{"compound": "Sc4InN5", "space_group": "I4/mmm", "method": "PBEsol", "lowest zone-centre optic mode frequency (negative when imaginary) [cm⁻¹]": 88.48}
{"compound": "reidite (ZrSiO₄)", "space_group": "I4₁/a", "method": "r2SCAN+rVV10", "V/N [Å³/atom]": 9.8, "experiment": "volume = 9.81 Å³/atom (diffraction)"}
{"compound": "BaMnAu2", "space_group": "P4/mmm", "system": "(110) surface, 7.3 Å film", "method": "RPBE", "D(E) averaged from about 0.2 eV below to about 0.2 eV above E_F [states/eV per atom]": 0.612, "near-E_F spin polarization [%]": -39.47, "maximum spin magnetic moment on a single atom [μB]": 4.033}
{"compound": "WNbSi₄", "space_group": "C2/m", "system": "(100)-oriented surface, 16.1 Å thin film", "method": "PBEsol", "remark": "doubtful: it includes the strain energy of another functional's geometry", "surface energy per unit area [J m-2]": 2.32}
{"compound": "AlBN2", "system": "(11-20) film, about 7 Å thick (on the ordered crystal's own axes), with Sc for the outermost Al", "method": "PBE", "electron affinity (EA) [eV]": 1.38}
{"compound": "Hf₄CN₃", "space_group": "R3̄m", "system": "P substituting for N (site 1 of 2), 1/12 substitution", "method": "PBEsol", "D(E) averaged from about 0.4 eV below to about 0.4 eV above E_F [states/eV per atom]": 0.244}
{"compound": "Al₂PAs", "space_group": "R3m", "system": "(112̄0)-oriented surface, 5.9 Å thin film", "method": "LDA", "VBM depth below vacuum [eV]": 5.48}
{"compound": "Mo3InSe3", "space_group": "P63/m", "system": "(10-10) surface, 15.2 Å film", "method": "HSE06", "remark": "doubtful", "E_vac − E_F [eV]": 4.09}
{"compound": "SnSiO₄", "space_group": "P4̄2₁m", "system": "(100)-oriented surface, 9.1 Å thin film", "method": "PBE+D3", "calculated minimum direct band gap [eV]": 1.764}
{"compound": "Al₄Ni₃", "space_group": "C2/m", "system": "(001)-oriented surface, 9.1 Å thin film", "method": "EAM (force field)", "surface energy per unit area [J m-2]": 1.64}
{"compound": "CaLiN", "space_group": "Pnma", "method": "r2SCAN", "lattice parameter a [Å]": 8.493, "unit-cell edge length b [Å]": 3.647, "c [Å]": 5.513, "experiment": "a = 8.471, b = 3.676, c = 5.537 Å (single crystal, single-crystal diffraction, on the paper's own axes)"}
{"compound": "Sn₂Cu₃Ag₃", "space_group": "Pmm2", "method": "PBE+D3", "remark": "doubtful: it includes the strain energy of another functional's geometry", "enthalpy of formation [eV atom⁻¹]": -0.02}
{"compound": "Ta₂SiGe", "space_group": "Imm2", "method": "PBE", "lattice parameter a [Å]": 3.237, "unit-cell edge length b [Å]": 8.052, "c [Å]": 5.092}
{"compound": "TlMg₂Ba", "space_group": "Fm3̄m", "system": "(110)-oriented surface, 10.8 Å thin film", "method": "PBE+D3(BJ)", "remark": "doubtful: it includes the strain energy of another functional's geometry", "surface energy per unit area [J m-2]": 0.44}
{"compound": "TaNbO5", "space_group": "Cm", "system": "(010) surface, 3.9 Å film", "method": "PBE", "mean NN distance [Å]": 1.857, "slab thickness between the outermost nuclei [Å]": 2.235, "minimum nearest-neighbour distance [Å]": 1.827}
{"compound": "TeSe5", "space_group": "C2", "method": "PBE+D3(BJ)", "lattice parameter a [Å]": 7.142, "unit-cell edge length b [Å]": 4.062, "c [Å]": 10.55}
{"compound": "Fe2P", "space_group": "P-62m", "system": "Cl substituting for P (site 2 of 2), 1 in 9", "method": "PBE", "lattice parameter a [Å]": 5.790, "c [Å]": 3.447, "mean dopant–neighbour distance over the 9 closest atoms [Å]": 2.333, "per-atom volume change ΔV/V_0 [%]": 0.112}
{"compound": "L12 Cu₃Au", "system": "(111)-oriented surface, 10.7 Å thin film", "method": "PBEsol", "D(E) averaged from about 0.2 eV below to about 0.2 eV above E_F [states/eV per atom]": 0.365}
{"compound": "AlB₅N₆", "space_group": "Cm", "system": "Se substituting for N (site 2 of 6), 1/18 substitution", "method": "rVV10", "lattice parameter a [Å]": 12.98, "unit-cell edge length b [Å]": 2.584, "c [Å]": 7.238, "avg. dopant–NN distance [Å]": 2.004, "per-atom volume change ΔV/V_0 [%]": 3.888}
{"compound": "BeK₄PAs", "space_group": "R3m", "system": "(112̄0)-oriented surface, 14.2 Å thin film", "method": "HSE06", "calculated minimum direct band gap [eV]": 0.956}
{"compound": "HfMoCN", "space_group": "P3m1", "system": "Sn substituting for Hf, 1 in 9", "method": "r2SCAN", "remark": "doubtful: the average over energy may be far from the value at the Fermi level itself, and can even change the other way", "D(E) averaged from about 0.4 eV below to about 0.4 eV above E_F [states/eV per atom]": 0.355}
{"compound": "WMo3Se2Te6", "space_group": "Imm2", "system": "As substituting for Se, 1 in 4", "method": "r2SCAN+rVV10", "remark": "doubtful: it includes the strain energy of another functional's geometry", "substitutional energy [eV]": 1.31}
{"compound": "CrGeTe2", "space_group": "P-3m1", "system": "(10-10) surface, 14.4 Å film", "method": "PET-OMat-S (machine-learned potential)", "surface energy per unit area [J m-2]": 0.18}
{"compound": "GeSi₂N₄", "space_group": "Pm", "system": "neutral N-site vacancy (site 1 of 8), periodic cell with 28 atoms", "method": "PBEsol", "average outward movement of the atoms coordinating the defect site [Å]": -0.080, "largest atomic shift in the host crystal [Å]": 0.426}
{"compound": "rock salt MgS", "method": "HSE06", "calculated largest energy gap near the Fermi level [eV]": 3.798, "calculated energy gap between occupied and unoccupied states [eV]": 3.798}
{"compound": "Mo₂W₂S₇Se", "space_group": "Pm", "method": "PBE+D3(BJ)", "lattice parameter a [Å]": 5.490, "unit-cell edge length b [Å]": 3.171, "c [Å]": 12.28, "volumetric mass density [g/cm³]": 6.782, "mean NN distance [Å]": 2.412, "conventional unit-cell parameter β [deg]": 98.53}
{"compound": "Ge2SiN4", "space_group": "R3m", "system": "Sb substituting for Ge (4-fold site), 1 in 8", "method": "PBEsol", "lattice parameter a [Å]": 5.780, "c [Å]": 14.12}
{"compound": "ZrO₂", "system": "thin film exposing the (101) face, thickness ~15 Å, S replacing the outermost O atoms", "method": "PBE", "calculated minimum direct band gap [eV]": 2.237}
{"compound": "α-quartz SiO₂", "space_group": "P3₂21", "method": "r2SCAN", "calculated largest energy gap near the Fermi level [eV]": 6.483, "calculated energy gap between occupied and unoccupied states [eV]": 6.483, "experiment": "band gap = 9.0 eV (quartz, approximate)"}
{"compound": "W₃S₄Se₂", "space_group": "Cm", "system": "neutral W antisite on the Se site (site 2 of 2), periodic cell with 27 atoms", "method": "r2SCAN0", "calculated energy gap between occupied and unoccupied states [eV]": 2.080, "total spin moment per cell [μB]": 2, "maximum spin magnetic moment on a single atom [μB]": 2.030}
{"compound": "ZrTiNTe₂", "space_group": "R3m", "method": "PBE+D3(BJ)", "V/N [Å³/atom]": 19.3}
{"compound": "NaZnF3", "space_group": "Pnma", "system": "(001) surface, 5.4 Å film", "method": "CHGNet 0.3.0+D3(BJ) (machine-learned potential)", "surface energy per unit area [J m-2]": 0.60}